Calculated properties

[PBEsol+DMFT] MnFe2Co3 (P4/mmm), +1.2% equibiaxial strain in (110): largest persistent d-electron local moment in the paramagnet = 3.456 Bohr magnetons, largest instantaneous d-shell moment m_inst = 3.635 Bohr magnetons
[DFT-PBEsol] ScIn2N3 (P-3m1), -2.25% equibiaxial strain in (0001): E(ε) − E(0) = 17.53 meV/atom, ⟨σ∥⟩ (tension positive) = -10.43 GPa
[LDA (VWN)] TaNbCo (Fmmm): mean density of states in a window of roughly ±0.2 eV centred on EF = 0.882 states/eV per atom
[vdW-DF2] LuSbO4 (I4_1/a): theoretical bandgap energy = 1.85 eV
[DFT-r2SCAN] HfNiP (P-6m2), -2.4% equibiaxial strain in (0001): cell volume per atom = 14.0 Å3/atom
[DFT-r2SCAN] Sc2SeS (R-3m): cell parameter a = 3.763 Å, c = 18.61 Å, density ρ = 4.386 g/cm3, mean NN distance = 2.618 Å
[AM05] NbVW (P-3m1): mean density of states in a window of roughly ±0.4 eV centred on EF = 1.102 states/eV per atom
[BEEF-vdW] Nb3Se2 (R-3m) (remark: without LO-TO splitting): highest phonon wavenumber at q = 0 (without LO–TO splitting) = 271 cm⁻¹
[PET-MAD-S 1.6 (machine-learned potential)] Cu2B2STe2Se (C2): ΔEf = -0.08 eV/atom
[rev-vdW-DF2] Fe5Ni (P4/mmm), under uniaxial strain of +3% in the [001] direction (remark: not the ground state): net magnetic moment μ = 2.12 μB/atom
[DFT-PBEsol] CaCd5 (P6/mmm), keeping the CaAu5 lattice: (ρλ)_c = 12.53 10⁻¹⁶ Ω m²
[DFT-HSE06] Ni3CuN (Pm-3m): mean density of states in a window of roughly ±0.2 eV centred on EF = 0.669 states/eV per atom
[TASK] Hf2ScN (P63/mmc), +1.2% uniaxial strain along [11-20]: mean density of states in a window of roughly ±0.2 eV centred on EF = 0.614 states/eV per atom
[DFT-r2SCAN] wurtzite boron monophosphide (P6_3mc): lowest Γ-point phonon frequency excluding acoustic modes (imaginary reported as negative) = 224.8 cm⁻¹, lattice thermal conductivity at 300 K, averaged over x, y and z = 401.8 W/mK, κ_lat ⊥ c at 300 K = 425.3 W/mK, lattice contribution to the c-axis thermal conductivity at 300 K = 354.7 W/mK, isotropic average of the lattice thermal conductivity tensor at 300 K in the absence of isotopic disorder = 436.2 W/mK; vs measured: BP (F-43m): thermal conductivity 490 W/(m K) (295 K, time-domain thermoreflectance), thermal conductivity 540 W/(m K)
[PBE0-1/3] SiTeS (I212121): theoretical bandgap energy = 3.11 eV
[r2SCAN+SOC] Lu2Se3 (C2/c): ΔE relative to R-3c = -4.73 meV/atom